| Formula | Space group | Case | Method | Remark | Result | measured |
|---|---|---|---|---|---|---|
| ZrMoCN | #143 | niobium at the zirconium position (3-fold site), 1 in 9 | HSE06 | doubtful: it includes the strain energy of another functional's geometry | ΔE_sub 0.07 eV | - |
| HfPt2Au | - | (110) film, about 12 Å thick | mBEEF | - | calculated VBM–CBM gap 0.00 eV | - |
| HfCoSi | #62 | (010) slab, 3.8 Å film | PET-OMat-S (machine-learned potential) | - | E_surf 2.25 J/m² | - |
| KReCl5F | #107 | - | r2SCAN | doubtful: the cell and its end members may not have kept one structure | E_mix (ref. KReF6 and KReCl6, both Fm-3m) -14.12 meV per atom | - |
| Sc6P2S3O | #2 | antimony at the phosphorus position, 1 in 6 | r2SCAN | - | a-axis lattice constant 3.657 Å; cell length b 7.337 Å; length of lattice vector c 8.256 Å; average of the 6 shortest interatomic distances from the doping site 2.752 Å; relative change in mean atomic volume 2.547 % | - |
| SrS2O6 (strontium dithionate) | #146 | isolated sheet, 4 layers | r2SCAN+D3(BJ) | doubtful | E_vac − E_CBM 2.09 eV | - |
| Ge3As2P | C2/m | neutral Ge vacancy (next to 3 As and 1 Ge), 36-atom cell | r2SCAN+D3(BJ) | doubtful: the cell, or its vacuum, may be too small for this result | mean outward relaxation of the nearest neighbours around the defect -0.144 Å; maximum displacement of a host atom from its unrelaxed position 0.625 Å | - |
| CaLa4Au5 | - | (110)-cut slab, about 10 Å thick ({110} on the underlying cubic axes), with Li for the outermost Ca | PBEsol | - | density of states N(E) averaged over approximately E_F ± 0.2 eV 0.840 states/eV per atom | - |
| Sc3Zn2In | #123 | (101) slab, 9.5 Å film | PBEsol | - | density of states N(E) averaged over approximately E_F ± 0.2 eV 1.071 states/eV per atom | - |
| BiSbSe3 | Pmn21 | sheet, 3 layers | LDA | - | directional harmonic mean hole mass ⟨1/m_h*⟩⁻¹ 0.545 m_e | - |
| CdZn3S3Se | #8 | - | HSE06 | - | calculated largest energy gap near the Fermi level 2.623 eV; calculated gap between the highest occupied and lowest unoccupied levels 2.623 eV | - |
| ZrRuIrAl | #216 | (110) slab, 6.6 Å film | LDA | - | workfunction 4.62 eV | - |
| MgYCuP2 | P3m1 | (11-20) surface, 16.0 Å film | HSE06 | - | calculated VBM–CBM gap 1.16 eV | - |
| ZnPS3 | #148 | isolated sheet, 1 layer | HSE06+D3 | - | calculated E_g^dir 3.765 eV | - |
| Ti3Al (trititanium aluminide) | #139 | neutral titanium-site vacancy (site 1 of 2), 36-atom cell, Ti-rich | r2SCAN | - | formation enthalpy 2.59 eV | - |
| Ta2TiW3Mo10 | Pmmm | - | MACE-MPA-0 (machine-learned potential) | - | transverse sound velocity v_t of the polycrystalline aggregate 3.029 km/s; θ_D from elastic constants 400.5 K | - |
| KScSe2 | R3m | (11-20) surface, 13.8 Å film | HSE06 | - | E_surf 0.49 J/m² | - |
| CaSc2Zr3N6 | #2 | bismuth at the zirconium position (site 2 of 2), 1 in 9 | HSE06 | doubtful: it includes the strain energy of another functional's geometry | ΔE_sub 6.99 eV | - |
| chalcopyrite silver aluminum ditelluride | - | - | HSE06 | - | volume per atom 30.8 A^3/atom | volume 29.31 Å³/atom (diffraction) |
| La3Co2In4 | #143 | neutral lanthanum-site vacancy, 27-atom cell, from the pure elements | PBEsol | - | formation enthalpy 2.88 eV | - |
| Ti6GaSi | #187 | germanium at the silicon position, 1 in 6 | r2SCAN | - | density of states N(E) averaged over approximately E_F ± 0.4 eV 0.861 states/eV per atom | - |
| Y6RuRh5 | Cmmm | (010) surface, 14.3 Å film | r2SCAN+SOC | - | workfunction 3.56 eV | - |
| InAlPSb | #9 | (010) slab, 8.5 Å film | HSE06 | - | mean nearest-neighbour distance 2.482 Å; geometric slab thickness excluding atomic radii 7.171 Å; shortest interatomic contact 2.342 Å | - |
| As2Se3 (arsenic(III) selenide) | #12 | palladium at the arsenic position (6-fold site), 1 in 12 | r2SCAN | - | net spin magnetic moment per cell 1 μ_B; largest local spin magnetic moment μ_spin 0.351 μ_B | - |
| B2 TiRu | - | manganese at the ruthenium position, 1 in 16 | HSE06 | doubtful: the average over energy may be far from the value at the Fermi level itself, and can even change the other way | density of states N(E) averaged over approximately E_F ± 0.4 eV 0.152 states/eV per atom | - |
| Zr6GaBi2 | #189 | - | PET-OMAD-S (machine-learned potential) | - | formation energy per atom -0.48 eV/atom | - |
| Ir2ZnAl | #225 | - | r2SCAN+SOC | - | volume per atom 13.4 A^3/atom | - |
| Ti3Ni4Ge2Si2 | #12 | neutral hydrogen interstitial, 33-atom cell, from the pure elements | optB88-vdW | doubtful: it includes the strain energy of another functional's geometry | formation enthalpy 0.79 eV | - |
| TaCoSi | #62 | neutral cobalt on the tantalum site, 24-atom cell, from the pure elements | vdW-DF | doubtful: it includes the strain energy of another functional's geometry | formation enthalpy 1.45 eV | - |
| TaV2Mn3 | #123 | neutral vanadium on the manganese site (next to 6 Mn and 8 V), 24-atom cell, from the pure elements | MACE-MPA-0 (machine-learned potential) | - | formation enthalpy 0.60 eV | - |
| Ta7Ir | #200 | neutral iridium-site vacancy, 32-atom cell | PBEsol | - | density of states N(E) averaged over approximately E_F ± 0.4 eV 0.969 states/eV per atom | - |
| ZrS2 (zirconium disulphide) | #11 | (100) slab, 4.8 Å film | HSE06 | - | calculated VBM–CBM gap 1.77 eV | ZrS2 (P-3m1): band gap 1.68 eV (n-type) |